First-principles data

Q: What does HISS+SOC give for SrAg2GeS4 in I222?
A: The calculated smallest direct gap is 2.364 eV and the hole mass (harmonic mean over directions) is 0.446 m_e.

Task: estimate the HSE06 hybrid DFT result for RbKZn2As2 in P-3m1 (on the lattice of RbKZn2P2).
Answer: calculated band gap 1.22 eV

Q: What does r2SCAN meta-GGA give for In2GaAl3Sb6 in C222?
A: The lowest optical phonon at the zone centre (negative if imaginary) is 47.97 cm⁻¹, the mean lattice thermal conductivity at 300 K is 16.25 W/(m K) and the mean lattice thermal conductivity at 300 K with a single isotope of each element is 16.39 W/(m K).

Task: estimate the r2SCAN meta-GGA result for Cd3ZnTe4 in Amm2 (+3% [100] uniaxial strain).
Answer: energy relative to the unstrained cell 3.914 meV/atom and uniaxial stress, positive in tension 1.238 GPa

Q: What does DFT (PBEsol) give for RaAlInTe4 in I222 (-2.4% [100] uniaxial strain) (remark: without LO-TO splitting)?
A: The highest zone-center phonon frequency is 304 cm-1.

Task: estimate the WC result for LiFeSn2O6 in R3 (remark: not the ground state; doubtful: it includes the strain energy of another functional's geometry).
Answer: formation energy -1.60 eV/atom

Task: estimate the HSE06 hybrid DFT result for GaAl2P3 in Imm2 (-1% [100] uniaxial strain).
Answer: calculated band gap 2.22 eV

Q: What does r2SCAN meta-GGA give for La3YS6 in P3m1 (ε_biax = -1% in the (11-20) plane)?
A: The static dielectric constant is 18.8.

Task: estimate the HSE06 hybrid DFT result for InGa2Zn in R-3m.
Answer: volume 20.1 Å³/atom

Q: What does HSE06 hybrid DFT give for CsMnSe2 in I-4m2?
A: The formation energy is -0.89 eV/atom.

Q: What does r2SCAN meta-GGA give for zinc blende InP (ε_biax = -2.25% in the (110) plane) (remark: without LO-TO splitting)?
A: The highest zone-center phonon frequency is 310 cm-1.
In the lab, unstrained InP (zinc blende (B3), F-43m) shows a highest zone-centre phonon of 306.9 cm⁻¹ (confocal micro-Raman).

Task: estimate the HSE06 hybrid DFT result for Al2BNP2 in Cm (at the lattice parameters of Ga2BNP2) (remark: without LO-TO splitting).
Answer: highest zone-center phonon frequency 857 cm-1

Q: What does r2SCAN meta-GGA give for corundum-type V2O3 in R-3c (-1.2% biaxial strain in the (10-10) plane)?
A: The lowest optical phonon at the zone centre (negative if imaginary) is 137.0 cm⁻¹.

Q: What does WC give for NbMo2Si6 in C222?
A: The density of states within about 0.2 eV of the Fermi level is 0.285 states/eV per atom.

Task: estimate the MACE-MPA-0 (machine-learned potential) result for AgHg2BSe4 in I-4 (ε_biax = -0.8% in the (001) plane).
Answer: volume 25.0 Å³/atom

Task: estimate the HSE06 hybrid DFT result for AgInS2 in P3m1.
Answer: calculated smallest direct gap 1.983 eV
Experimentally, AgInS2 (chalcopyrite, I-42d) has a band gap of 1.91 eV (300 K, direct, photoconductivity).

Task: estimate the r2SCAN meta-GGA result for Cd3Zn4Se7 in R3m (ε_biax = -2% in the (0001) plane).
Answer: volume 24.6 Å³/atom

Task: estimate the rVV10 result for CuSe in Pmmn.
Answer: density of states within about 0.2 eV of the Fermi level 0.510 states/eV per atom

Q: What does WC give for CsAgCdO2 in C2/m?
A: The hole mass (harmonic mean over directions) is 1.475 m_e.

Task: estimate the r²SCAN+SOC result for gamma-TiAl in P4/mmm.
Answer: volume 16.1 Å³/atom

Q: What does TASK give for MgCd3SeTe3 in P3m1?
A: The mean electron effective mass is 0.20 m_e.

Task: estimate the r²SCAN+D3(BJ) result for KRbTl2O2 in Cm (ε_biax = -2.4% in the (010) plane).
Answer: static dielectric constant 9.4

Q: What does PET-OMat-S (machine-learned potential) give for PbZn2HgSe2Te2 in Cm?
A: The lowest optical phonon at the zone centre (negative if imaginary) is 20.43 cm⁻¹.

Q: What does PET-OMAD-S+D3(BJ) (machine-learned potential) give for 3C-SiC in F-43m?
A: The volume is 10.2 Å³/atom.
Experimentally, it has a volume of 10.35 Å³/atom (diffraction).

Task: estimate the PET-OMat-S (machine-learned potential) result for Ta3V3N4 in P4mm.
Answer: elastic constant C44 39.84 GPa, Poisson's ratio (Hill average) 0.354, longitudinal speed of sound in a polycrystal 6.110 km/s, transverse speed of sound in a polycrystal 2.905 km/s and elastic Debye temperature 435.6 K

Task: estimate the PET-MAD-S 1.6 (machine-learned potential) result for HfNb2Mo3 in Amm2.
Answer: bulk modulus 153 GPa

Task: estimate the DFT (PBEsol) result for NbVO5 in Pmn21 (ε_biax = +0.8% in the (001) plane).
Answer: calculated smallest direct gap 2.032 eV

Q: What does HSE06 hybrid DFT give for MgHg2ZnTeS3 in Cm?
A: The density is 5.775 g/cm³, the mean distance to the nearest neighbour is 2.467 Å, the lattice constant a is 8.422 Å, the lattice constant b is 8.331 Å, the lattice constant c is 7.192 Å and the β of the conventional cell is 125.5 °.

Task: estimate the optB88-vdW result for HfZrS2Te2 in P-3m1.
Answer: density of states within about 0.2 eV of the Fermi level 0.330 states/eV per atom

Q: What does HSE06 hybrid DFT give for HfPdZn4 in P4/mmm?
A: The calculated band gap is 0.00 eV.

Q: What does HSE06 hybrid DFT give for Mg2SnPbPAs3 in P1?
A: The calculated smallest direct gap is 0.949 eV.

Q: What does BEEF-vdW give for Ta2GeSi3 in P4mm?
A: The density of states within about 0.2 eV of the Fermi level is 0.278 states/eV per atom.